First-principles data

NbAuAl (P-6m2) | DFT (PBEsol) | theoretical band-gap energy 0.0 eV
CdCl₃Fr (P6₃/mmc) | PET-MAD-S 1.6 (machine-learned potential) | cell volume per atom 30 Å³ per atom
CdGeO₄Zn (Imma), lattice parameters set to CdZnSnO₄ values | revM11 | theoretical minimum direct band gap 7.353 eV
HfTiNi2Ge2 (R3m) | hybrid DFT (HSE06) | a 4.039 Å | unit cell dimension c 19.84 Å | theoretical density 8.689 g/cc | avg. NN distance r_NN 2.425 Å | mean interatomic distance between hafnium and its 4 nearest neighbouring atoms 2.504 Å
CN₄Ta₃V₂ (P6̄m2) | DFT (PBEsol) | wavenumber of the lowest-lying optical phonon at the Brillouin zone centre (negative if imaginary) 91.57 cm^-1 | ρ_ab (phonon-limited, 300 K) 22.43 uOhm cm | ρ_c (phonon-limited, 300 K) 212.6 uOhm cm | λ_e-ph 0.248 | mean free path of electrons at 300 K 6.216 nm
wurtzite ZnTe (P63mc), +2.4% biaxial strain in the (10-10) plane, other dimensions held | Stillinger-Weber (force field) | strain energy per atom 11.91 meV per atom | average in-plane stress (tensile positive) 2.755 GPa
Ga₂STe₂ (Imm2), at 2 GPa | DFT (PBEsol) (remark: doubtful) | average ε_∞ 10.30 | orientationally averaged refractive index in the long-wavelength limit 3.209
ScPt2In (Cmcm) | WC | cell volume per atom 17 Å³ per atom
Ru₂W (P6₃/mmc) | DFT-LDA | N(E) within ~0.2 eV of E_F 0.879 states/eV per atom
NiRhY (Imma) | DFT (PBEsol) | wavenumber of the lowest-lying optical phonon at the Brillouin zone centre (negative if imaginary) 99.33 cm^-1 | λ_e-ph 0.352 | mean free path of electrons at 300 K 4.606 nm
AlNi₂Pd (P4/mmm), at 2.5 GPa | DFT (PBEsol) | N(E) within ~0.2 eV of E_F 0.883 states/eV per atom | Fermi velocity averaged over the Fermi surface 2.625 10⁵ m/s | spin polarisation in the vicinity of the Fermi level -36.93 % | largest atomic spin magnetic moment 0.300 μ_B
AgPd₂W (P4/mmm), biaxially strained by +0.75% in the (001) plane | EAM (force field) (remark: without LO-TO splitting) | maximum zone-center phonon frequency (no LO-TO splitting) 188 cm^-1
9R-barium ruthenate, +1.6% [0001] uniaxial strain | r2SCAN+SOC | cell volume per atom 14 Å³ per atom; vs experiment: unstrained BaRuO3 (R-3m): volume = 13.78 Å³/atom (diffraction)
Ag₂BaCdZn (F222) | BEEF-vdW | N(E) within ~0.2 eV of E_F 0.479 states/eV per atom
Nb2C (P-3m1), -3.6% uniaxial strain along [0001] | CHGNet 0.3.0 (machine-learned potential) | wavenumber of the lowest-lying optical phonon at the Brillouin zone centre (negative if imaginary) 50.78 cm^-1
TiCoNi (Imma) | vdW-DF-cx | net magnetic moment μ 0.1 μB per atom